First-principles data

With GGA-PBEsol, we obtain for a sheet of AlBAs2 an electron affinity of 3.72 eV. Calculations on rhombohedral PtFeNi2 (R3m, #160) with PET-OMat-S (machine-learned potential) yield a shear modulus (Hill average) of 85.65 GPa, a Young's modulus (Hill average) of 224.1 GPa, an elastic constant C11 of 334.8 GPa, an elastic constant C12 of 142.4 GPa, an elastic constant C13 of 113.5 GPa and an elastic constant C33 of 345.2 GPa. Calculations on a sheet of ordered W0.5Mo0.5S1.5Se0.5 (uniaxial strain ε_yy = +1.6%, y in-plane and ⊥ shortest lattice vector) with r²SCAN yield a transverse strain in the plane of -0.356 %. In the lab, unstrained HfO2 (P21/c) shows a volume of 11.53 Å³/atom (diffraction). With PET-OMat-S (machine-learned potential), we obtain for monoclinic hafnium oxide (+4.5% equibiaxial strain in (001)) a volume of 12.3 Å³/atom. In experiments on unstrained PtS (P42/mmc), the volume is 18.36 Å³/atom (diffraction). With rev-vdW-DF2, we obtain for cooperite (platinum(II) sulfide) (-3% equibiaxial strain in (100)) a volume of 18.2 Å³/atom. Calculations on rhombohedral ordered Si0.5Ge0.5 (R3m, #160) with r2SCAN+rVV10 yield a volume of 21.3 Å³/atom. With LDA, we obtain for NaLaO2 (R-3m) a static dielectric constant of 18.7. Calculations on monoclinic Ag3In3SnSb (Pm, #6) (+1.2% equibiaxial strain in (010)) with PET-OMAD-S (machine-learned potential) yield an energy relative to the unstrained cell of 0.868 meV/atom and a mean in-plane stress, positive in tension of 0.493 GPa.